r2SCAN run on (112̄0) Ba₇Sn(BO₃)₆ surface (R3̄, rhombohedral) (remark: may be polar) finished: surface energy per unit area = 1.07 J/m2
r2SCAN+D4 run on (0001) AgSb₂Te₄ surface (R3̄m, rhombohedral) finished: surface energy per unit area = 0.15 J/m2
r2SCAN run on (101) Ag₂CdSnSe₃S surface (P1, triclinic) (remark: perhaps lowered by a distortion) finished: surface energy per unit area = 0.36 J/m2
r2SCAN+U run on LuNiO₃ (P2₁/c, monoclinic) finished: bulk modulus B = 201 GPa
r2SCAN+rVV10 run on rhombohedral AgSbTe₂ finished: formation energy per atom = -0.10 eV atom⁻¹; vs experiment: AgSbTe2 (Fm-3m): formation enthalpy -44.5 kJ/mol (298 K, EMF)
r2SCAN run on (010) NbV₃C₂ surface (Imma, orthorhombic) finished: E_vac − E_F = 3.49 eV
r2SCAN run on Ca₂ZnN₂ (I4/mmm, tetragonal) finished: formation energy per atom = -0.87 eV atom⁻¹; vs experiment: formation enthalpy -378.9 kJ/mol (powder, high-temperature oxide melt drop solution calorimetry)
r2SCAN+rVV10 run on AgSn₃Te₄ (R3̄m, rhombohedral) finished: formation energy per atom = -0.23 eV atom⁻¹
r2SCAN run on Cu₃As (Pmmn, orthorhombic) finished: total magnetic moment per atom = 0.00 Bohr magnetons per atom
r2SCAN run on Fe₂Zn₃ (I4/mmm, tetragonal) finished: total magnetic moment per atom = 1.05 Bohr magnetons per atom
r2SCAN run on (010) Li₂NiSiO₄ surface (Pmn2₁, orthorhombic) finished: surface energy per unit area = 0.54 J/m2
the study of adsorption in HSE06 (starting from r2SCAN+rVV10's structures) run on (112̄0) Li₃Ag₃Sn surface (R3m, rhombohedral) finished: E_ads(H) from HSE06 = -0.22 eV
a fit to the RPA's screening (on r2SCAN's bands) run on CdIn₂GeN₄ (I4̄2m, tetragonal) finished: screening wave vector = 1.35 Å⁻¹
r2SCAN run on Ca₃Hg (Pnma, orthorhombic) finished: density ρ = 3.79 g cm⁻³, energy relative to the most stable decomposition products = -11 meV/atom, E_coh = 2.03 eV atom⁻¹, N(E_F) = 0.48 per eV per atom
an optimally tuned hybrid with spin-orbit coupling run on Ag2ZnSiS4 (I-4) finished: calculated band gap = 3.41 eV; vs experiment: Ag2ZnSiS4 (Pc): optical gap 3.28 eV (at an unstated temperature, by diffuse reflectance spectroscopy)
HSE06 run on BaGeSi (P213) finished: calculated direct gap E_g^dir = 0.45 eV